Within rVV10, C7H8Te [P21, No. 4] is found to have a V/N of 11 Å^3/atom.

TaMoCo4 [P-3m1, No. 164] was studied in r²SCAN, where its V/N equals 13 Å^3/atom.

Hg3Zn3Se4Te2 [Cm, No. 8] (-0.8% (100) biaxial strain) was studied in Stillinger-Weber (force field), where its V/N equals 27 Å^3/atom.

BaSiO3 [R-3m] was studied in GGA-PBEsol, where its V/N equals 12 Å^3/atom.

Within r²SCAN, Ca4MgTe5 [R-3m, No. 166] (P = 1.5 GPa) is found to have a V/N of 30 Å^3/atom.

Within PET-OMat-S (machine-learned potential), Cu3Al5 [C2/m, No. 12] is found to have a V/N of 14 Å^3/atom.

Li6TaBiO8 [Fmm2, No. 42] (-1% strain applied along the [010] axis) was studied in r²SCAN, where its V/N equals 10 Å^3/atom.

Mg4Rh2CoAu [R-3m, No. 166] was studied in r²SCAN, where its V/N equals 15 Å^3/atom.

Sn3Ge12Pb [P3m1] was studied in GGA-PBEsol, where its V/N equals 26 Å^3/atom.

Within HSE, CaPtP [Pmc21, No. 26] is found to have a V/N of 20 Å^3/atom.

Within PET-OMat-S (machine-learned potential), AuCuIn2Bi4 [P3m1] is found to have a V/N of 29 Å^3/atom.

Within HSE12s, TaZnAl2 [P4/mmm] is found to have a V/N of 15 Å^3/atom.

V2WAl [P42/mmc] was studied in PET-OMat-S (machine-learned potential), where its V/N equals 15 Å^3/atom.

Within r²SCAN, Au3Ag4 [Immm] (+2.25% uniaxial strain along [100]) is found to have a V/N of 17 Å^3/atom.

In experiments on S2As2O9 (P21/c) at ambient pressure, the volume is 14.13 Å³/atom (diffraction). Within r2SCAN+D3(BJ)+SOC, S2As2O9 [P21/c, No. 14] (P = 0.5 GPa) is found to have a V/N of 13 Å^3/atom.

Within LDA, CeRu2P2 [I4/mmm, No. 139] is found to have a V/N of 15 Å^3/atom.

Within r²SCAN, V2Ru [P-3m1] is found to have a V/N of 13 Å^3/atom.

Ti8Co [I4/mmm, No. 139] (P = 12 GPa) was studied in PET-OMAD-S (machine-learned potential), where its V/N equals 14 Å^3/atom.

ordered Sn0.5Si3.5C [Cm, No. 8] was studied in GGA-PBEsol, where its V/N equals 17 Å^3/atom.

TaAgCu [P4/nmm] was studied in optB88-vdW, where its V/N equals 16 Å^3/atom.

Within r²SCAN, Au2GeSe3 [Imm2, No. 44] is found to have a V/N of 25 Å^3/atom.

Within SevenNet-l3i5 (machine-learned potential), NiCo4Ge2 [R-3m, No. 166] is found to have a V/N of 12 Å^3/atom.

KBaMo6Te6 [P-6, No. 174] was studied in PET-OMAD-S (machine-learned potential), where its V/N equals 25 Å^3/atom.

Measurements on SrTa4O11 (P6322) find a volume of 13.05 Å³/atom (295 K, diffraction). Within PET-OMat-S (machine-learned potential), SrTa4O11 [P6322, No. 182] is found to have a V/N of 13 Å^3/atom.

La2AsBi [P4/mmm, No. 123] was studied in LDA, where its V/N equals 31 Å^3/atom.

Cs2SiAsP [Ima2, No. 46] was studied in r²SCAN, where its V/N equals 35 Å^3/atom.

Within r²SCAN, InBiS2 [C2/c, No. 15] is found to have a V/N of 25 Å^3/atom.

As measured, AgAlS2 (P3m1) has a volume of 18.14 Å³/atom (diffraction). silver aluminum disulfide [P3m1, No. 156] was studied in GGA-PBEsol, where its V/N equals 18 Å^3/atom.

Within BEEF-vdW, Sr3Ga2Cu2O5Se2 [I4/mmm, No. 139] is found to have a V/N of 16 Å^3/atom.

CuHgF5 [C2/m, No. 12] was studied in r²SCAN (remark: doubtful), where its V/N equals 13 Å^3/atom.

RbNCO [R3m, No. 160] was studied in PET-MAD-S 1.6 (machine-learned potential), where its V/N equals 23 Å^3/atom.

In experiments on C18H8N4O2 (C2/m), the volume is 10.04 Å³/atom (296 K, diffraction). C18H8N4O2 [C2/m] was studied in SevenNet-0+D3(BJ) (machine-learned potential), where its V/N equals 9 Å^3/atom.